| compound | symmetry | case | method | result | experimental value |
|---|---|---|---|---|---|
| AlMoGe | P3₂12 | - | DFT-r2SCAN | density 7.26 g/cm³; energy above competing phases -12 meV/atom; cohesive energy 4.63 eV/atom; states at Fermi level 0.65 per eV per atom | - |
| NH4SnI3 | Pnma | - | DFT-HSE06 | calculated band gap 2.6 eV | - |
| Al₃Ba₃N₅ | P1̄ | - | DFT-HSE06 | energy of formation -1.0 eV per atom | - |
| Zr₂BiO₂ | I4/mmm | - | DFT-r2SCAN | volume 16 Å³ per atom | - |
| WHf₁₅O₃₂ | P1 | - | DFT-r2SCAN | density 10.53 g/cm³; energy above competing phases 45 meV/atom; cohesive energy 7.70 eV/atom | - |
| ZrTi4N6 | C2/m | - | DFT-PBEsol | density 5.32 g/cm³; energy above competing phases 83 meV/atom; states at Fermi level 0.30 per eV per atom | - |
| pseudowollastonite-type SrGeO3 | C2/c | - | r2SCAN0 | calculated band gap 6.5 eV | band gap = 5.2 eV (optical transmission) |
| K3TaS4 | Pnma | - | DFT-HSE06 | calculated least direct gap 3.73 eV | - |
| Ge₂Te₃ | P3̄1m | - | r2SCAN+D4 | exfoliation energy 18.5 meV/Å²; exfoliation energy without the dispersion term 6.82 meV/Å² | - |
| TiCu₄Te₄ | R3m | - | DFT-r2SCAN | density 6.37 g/cm³; energy above competing phases -2 meV/atom; cohesive energy 3.61 eV/atom | - |
| Ga₄Co₅Fe | P4/mmm | (105) surface plane | DFT-r2SCAN | work function 4.7 eV | - |
| RhNi₂Hf | P4/mmm | (111) surface plane | the study of adsorption in HSE06 (starting from r2SCAN's structures) | adsorption energy of O by HSE06 -0.76 eV; adsorption energy of N by HSE06 0.31 eV; adsorption energy of N less that of O by HSE06 1.068 eV | - |
| TaFeB | P-62m | (20-21) surface | DFT-r2SCAN | surface energy 3.4 J/m² | - |
| Ta₂La₂BaN₆ | I4/mmm | - | DFT-r2SCAN | energy of formation -1.5 eV per atom | - |
| Sr4SnO6 | R-3c | - | DFT-r2SCAN | shear modulus 53 GPa; Young's modulus 134 GPa | - |
| ZnAg₂SiTe₄ | I4̄2m | - | DFT-HSE06 | calculated least direct gap 0.95 eV; calculated band gap with spin-orbit coupling 0.71 eV | - |